Simulation summary

| crystal | space group | system | method | remark | V/N [Å³ per atom] | expt. |
|---|---|---|---|---|---|---|
| Ba2BiSbO6 | R-3 | at 2 GPa | r2SCAN+SOC | - | 15.5 | Ba2BiSbO6 (R-3) at ambient pressure: volume = 15.66 Å³/atom (diffraction) |
| NiAs-type MgTe | No. 194 | - | r2SCAN+rVV10 | - | 26.0 | MgTe (P63mc): volume = 33.00 Å³/atom (diffraction) |
| Cr2MoNb2Ta | No. 65 | biaxially strained by +1.2% in the (010) plane | GGA-PBEsol | - | 15.3 | - |
| Lu2MgO6Si | No. 148 | - | SCAN+rVV10 | - | 9.9 | - |
| CsK2Cl3 | P-3m1 | - | PET-MAD-S 1.6+D3(BJ) (machine-learned potential) | - | 33.7 | - |
| Ba4SrTe5 | No. 166 | [0001] axis strained uniaxially by +1.2% | HSE | - | 42.6 | - |
| Cu2NbTa3W2 | No. 25 | - | r²SCAN | - | 15.9 | - |
| DyHBr2 | P63/mmc | - | HSE06+D3(BJ) | - | 20.9 | - |
| Cd2MgSe3 | No. 164 | - | LDA | - | 20.9 | - |
| Ir3SnPb2 | R32 | - | r2SCAN+SOC | - | 20.5 | - |
| HfMo | No. 227 | - | SCAN+rVV10 | - | 17.6 | - |
| ZrPtGe | P21/m | - | BEEF-vdW | - | 18.2 | ZrPtGe (Pnma): volume = 16.91 Å³/atom (295 K, diffraction) |
| B4TiV | No. 71 | - | PET-OMat-S (machine-learned potential) | - | 8.2 | - |
| Au3Cu2Ni6Zn | No. 12 | - | r²SCAN | doubtful | 12.6 | - |
| YVS4 | P-1 | at 2 GPa | r2SCAN+D3(BJ) | - | 22.6 | - |
| SSe3SnZr | No. 156 | at a pressure of 1 GPa | rVV10 | - | 25.2 | - |